We ran LDA on Ag (Fm-3m) and found that its Voigt-Reuss-Hill Poisson ratio ν_VRH is 0.371, its vL (polycrystal) is 4.125 km/s, its shear sound speed (polycrystalline) is 1.867 km/s and its θD from the mean sound velocity is 248.2 K. As measured, Ag (Fm-3m) has a Poisson's ratio of 0.37 (fcc, 298 K), a longitudinal speed of sound of 3.65 km/s (polycrystal, 295 K), a transverse speed of sound of 1.6 km/s (0.99 fine) and a Debye temperature of 215 K (fcc).
We ran PBE on a (010) slab of orthorhombic N3Nb2Ta (Amm2) (4.4 Å film) and found that its work function is 3.93 eV.
When a 2D sheet of CdI2-type I2Mg (2 layers) is calculated with LDA, the conduction band minimum below the vacuum level is 2.94 eV.
We ran r2SCAN on a (100)-cut slab of MoSi2 (about 8 Å thick, with W for the outermost Mo) and found that its density of states N(E) averaged over approximately EF ± 0.2 eV is 0.539 states/eV per atom.
When tetragonal AlCdGaS4 (I-4) is calculated with PBEsol, the elastic tensor component C33 is 56.34 GPa, the elastic tensor component C44 is 34.08 GPa, the maximum phonon frequency at Γ (simulation cell) is 443.1 cm^-1, the energy relative to the composition-weighted average of CdGa2S4 and CdAl2S4 in their I-4 forms is 0.576 meV/atom, the Voigt-Reuss-Hill Poisson ratio ν_VRH is 0.268 and the vL (polycrystal) is 4.452 km/s.
We ran PBE on neutral hydrogen in an interstitial position in trigonal Cu2Ir (P-3m1) (under -1.5% of biaxial strain in the (0001) plane ({111} on the underlying cubic axes), 27-atom cell, Cu-rich) and found that its defect formation energy is 0.41 eV.
We ran PBEsol on a neutral vacant silver site in rhombohedral AgF4La (R-3m) (24-atom cell) and found that its avg. 1NN radial relaxation around the defect (+ outward, − inward) is 0.280 Å and its largest displacement of a host atom is 0.433 Å.
When orthorhombic TiNiSi (Pnma) is calculated with PBEsol, the density of states N(E) averaged over approximately EF ± 0.4 eV is 0.534 states/eV per atom.
When germanium on the arsenic site (7-fold site) in orthorhombic As2Zr (Pnma) (12.5% Ge) is calculated with PBE, the density of states N(E) averaged over approximately EF ± 0.4 eV is 0.259 states/eV per atom.
We ran PBE+D3 on a 2D sheet of monoclinic BiSbTe3 (P2/m) (1 layer) and found that its computed minimum direct band gap is 1.036 eV.
We ran PBEsol on palladium on the nickel site in cubic Al4NiRu3 (Im-3m) (1 in 4) and found that its unit-cell parameter a is 5.918 Å, its mean distance between the dopant and its 8 nearest neighbours is 2.607 Å and its change in average atomic volume is 0.849 %.
We ran PBEsol on a (11-20) slab of trigonal Cu2GaInO4 (P-3m1) (4.7 Å film) and found that its ionization potential is 4.68 eV.